[PBEsol] rutile-type RuO2: ab-plane electron-phonon resistivity at 300 K = 38.58 μΩ·cm, phonon contribution to the c-axis resistivity at 300 K = 40.38 μΩ·cm, e-ph coupling constant = 0.902, mean free path of electrons at 300 K = 4.356 nm [experiment: resistivity = 40 μΩ cm (298 K), resistivity = 36 μΩ cm (along c, 295 K, AC four-probe)]